Computed values

According to HSE06, SrLu2O4 (#227) has a calculated lowest direct bandgap of 5.207 eV.
According to r²SCAN+D3(BJ), Ba5Ca3Cd2 (#1) has a formation energy per atom of -0.11 eV per atom.
At the r²SCAN level, NbHf3C4 (Pmmm) shows a density of states within about 0.2 eV of the Fermi energy of 0.198 states/eV per atom.
According to LDA, NaAgTe (#67) has a formation energy per atom of -0.31 eV per atom.
According to r²SCAN, CuInS2 (#156) has a crystallographic density Dx of 4.729 g cm⁻³, a mean distance to the closest neighbouring atom of 2.347 Å, an a of 3.905 Å, a length of lattice vector c of 6.449 Å and a min. NN distance for Cu of 2.310 Å. When CuInS2 (chalcopyrite, I-42d) is measured, the density is 4.75 g/cm³.
According to LDA, Ba2SnS3 (#164) has an orientationally averaged effective hole mass (harmonic average) of 1.462 m_e, an arithmetic mean of the Voigt and Reuss shear moduli of 26.98 GPa, a VRH Young's modulus of 69.55 GPa, a c11 of 87.77 GPa and a c12 of 30.84 GPa.
At the PBEsol+D3(BJ) level, MgZn2As2 (#164) shows a formation energy per atom of -0.30 eV per atom.
According to PBEsol, GeSb2Se2Te2 (#166) has a formation energy per atom of -0.06 eV per atom.
According to r²SCAN, In4GaAsSb4 (#44) (at 3 GPa) (remark: without LO-TO splitting) has a highest Γ-point phonon frequency of 222 cm⁻¹.
At the MACE-MPA-0 (machine-learned potential) level, Li2InAlSe3S (P1) shows a formation energy per atom of -1.02 eV per atom.
According to HSE03+SOC, TiTaCr4 (#216) (-1% biaxial strain in the (110) plane) has a volume of 13.1 Å3/atom.
According to rMS-RPBEl, Hf2NbCN2 (#44) (remark: doubtful: it includes the strain energy of another functional's geometry) has a formation energy per atom of -1.25 eV per atom.
According to MN15-L, 1T-VSe2 (P-3m1) has a total magnetic moment per atom of 0.35 μ_B/atom.
At the r²SCAN level, Sc2TeSe (#194) shows an ab-plane electron-phonon resistivity at 300 K of 37.20 μΩ-cm, an e-ph resistivity at 300 K (I ∥ c) of 91.45 μΩ-cm, an EPC constant λ of 0.194 and an electron mean free path at 300 K of 8.657 nm.
At the r²SCAN level, Sr2STe (#129) shows a volume of 36.7 Å3/atom.
At the r²SCAN level, Mg3Cu2 (#164) (on the lattice of Mg3Zn2) shows an ab-plane electron-phonon resistivity at 300 K of 9.489 μΩ-cm, an e-ph resistivity at 300 K (I ∥ c) of 9.043 μΩ-cm, an EPC constant λ of 0.421 and an electron mean free path at 300 K of 10.57 nm.
According to rev-vdW-DF2, Ge3C (#186) has a formation energy per atom of 0.59 eV per atom.
According to PBEsol, ZrPt5Sb (P4/mmm) has a formation energy per atom of -0.71 eV per atom.
According to r²SCAN, CO2 (#5) (-3% biaxial strain in the (001) plane) has a distance from oxygen to the furthest atom in its first coordination sphere of 1.407 Å and a strain perpendicular to the (001) plane of 2.058 %.
At the LDA level, Ca2GeAl (#63) shows a formation energy per atom of -0.53 eV per atom.
According to HSE06, gamma-FeSi2 (-1% biaxial strain in the (111) plane) has a calculated energy band gap of 0.00 eV. In the lab, unstrained FeSi2 (β, Cmce) shows a band gap of 0.86 eV (77 K, indirect, optical measurements).
According to HSE06, Ta5Mo (#164) has a formation energy per atom of -0.07 eV per atom.
At the HSE06 level, Cd4SSe2Te (R3m) (-1% biaxial strain in the (10-10) plane) shows a volume of 29.3 Å3/atom.
According to PET-OMAD-S (machine-learned potential), Ca3Mg3Zn2 (#189) (remark: without LO-TO splitting) has a highest Γ-point phonon frequency of 209 cm⁻¹.
According to PET-OMat-S (machine-learned potential), Mg2In3 (#166) has a c44 of 12.44 GPa, a Voigt-Reuss-Hill Poisson ratio ν_VRH of 0.310, a longitudinal sound speed in the polycrystalline material of 3.325 km s⁻¹, a S-wave velocity of the polycrystalline material of 1.745 km s⁻¹ and an elastic Debye temperature θD of 199.9 K.
According to r²SCAN+D3(BJ), Zr3S2Se4 (#146) (at 1 GPa) has a volume of 23.9 Å3/atom.
According to HSE06, ThCr2Si2-type BaRh2As2 (#139) has a density of states within about 0.2 eV of the Fermi energy of 0.444 states/eV per atom.
At the optPBE-vdW level, MoTa2V3C3 (P3m1) shows a volume of 12.3 Å3/atom.
According to HSE06, CdSiF6 (#148) (+2% biaxial strain in the (10-10) plane, other dimensions held) has a lowest Γ-point phonon frequency excluding acoustic modes (imaginary reported as negative) of 72.83 cm⁻¹.
According to GFN1-xTB (tight binding), NiAs-type AlAs (#194) (+2.4% biaxial strain in the (0001) plane) (remark: doubtful: it relaxed to a cell whose proportions differ from the given one's by over 8%; without LO-TO splitting) has a highest Γ-point phonon frequency of 272 cm⁻¹. Measurements on unstrained AlAs (zinc blende, F-43m) find a highest zone-centre phonon of 363 cm⁻¹ (Raman).
At the PBEsol level, NbCr2C2 (#166) (remark: without LO-TO splitting) shows a highest Γ-point phonon frequency of 628 cm⁻¹.
According to r²SCAN, AgGaTe2 (I-42d) (+3% biaxial strain in the (110) plane) has an elastic strain energy of 13.16 meV atom⁻¹ and a ⟨σ∥⟩ (tension positive) of 2.243 GPa.